First-principles data

At the HSE06 level, CsPbCu₄Br₇ (#216) shows a calculated direct gap Eg^dir of 3.26 eV. At the r2SCAN level, WRe₈Ir (#38) shows a mean atomic volume of 14.8 Å³/atom. At the r²SCAN+rVV10 level, RbCu₂TaTe₄ (#40) shows a formation energy from the elements of -0.53 eV per atom. At the r²SCAN+rVV10 level, the (010) surface of Sr5As4 (Cmce) shows a surface energy per unit area of 0.79 J/m². At the r²SCAN+rVV10 level, Cd₄SiAs₄ (#4) (treated as non-magnetic) shows a formation energy from the elements of -0.12 eV per atom. According to r2SCAN, BiN (P63mc) has a calculated density of 8.83 g/cm^3, a decomposition energy ΔEd (compound minus competing phases) of 841 meV/atom and a cohesive energy per atom of 2.70 eV per atom. According to HSEsol, CaAlO(BO3) (Ccc2) has a formation energy from the elements of -3.08 eV per atom. At the r2SCAN level, the (01-13) surface of Sc5O4 (P-3m1) shows a surface energy per unit area of 1.07 J/m². According to r²SCAN+U, CrO(OH) (#31) has a lowest optical phonon frequency at Γ of 223 cm⁻¹. At the r2SCAN level, BaCaAlTaO₆ (#216) shows a modulus of rigidity of 106 GPa and a Young's modulus E of 266 GPa. At the r2SCAN level, Li3MgHf8Zr4N16 (I4/mmm) shows a mean atomic volume of 11.2 Å³/atom. At the r2SCAN level, CaMg₄PdCd (#63) shows a formation energy from the elements of -0.31 eV per atom. According to HSE06, lithium niobite (LiNbO₂) has a mean atomic volume of 9.4 Å³/atom. In experiments on it, the volume is 9.66 Å³/atom (diffraction). According to r²SCAN+D4, IBr (#62) has a formation energy from the elements of -0.06 eV per atom. Experimentally, IBr (Cmc21) has a formation enthalpy of -2.5 kcal/mol (298 K). According to HSE06, YBi₃O₆ (#206) has a magnetization M of 0.00 μB/atom. According to r2SCAN, Sr₄ZnSi₇ (#156) has a mean atomic volume of 23.3 Å³/atom.